Formula & Symmetry & Case & Method & Volume per atom [Å³ per atom] & measured \\
\hline
trigonal ordered AgCl$_{0.5}$I$_{0.5}$ & P3m1 & +0.5% [11-20] uniaxial strain & DFT-PBEsol & 29.4 & - \\
monoclinic ordered Ta$_{0.5}$Nb$_{0.5}$WSi$_{2}$C$_{4}$ & Cm & - & DFT-r2SCAN & 11.9 & - \\
tetragonal Cs$_{2}$HI & P4/mbm & (001) in-plane biaxial strain of -0.5% & MS2 & 42.8 & - \\
orthorhombic Pb$_{3}$SnMg$_{2}$Fe$_{6}$ & Imm2 & 9 GPa & DFT-r2SCAN & 17.5 & - \\
monoclinic ordered Ta$_{0.5}$Nb$_{1.5}$CoSi$_{2}$ & Cm & - & DFT-HSE06 & 13.8 & - \\
θ-Al$_{2}$O$_{3}$ & C2/m & +3.6% [100] uniaxial strain & MACE-MPA-0 (machine-learned potential) & 9.8 & unstrained Al2O3 (C2/m): volume 9.37 Å³/atom (diffraction) \\
rhombohedral AlGa$_{3}$N$_{3}$P & R3m & - & SevenNet-l3i5+D3(BJ) (machine-learned potential) & 12.9 & - \\
C12H4P2Se2 & P-1 & at 2 GPa & rVV10 & 12.7 & - \\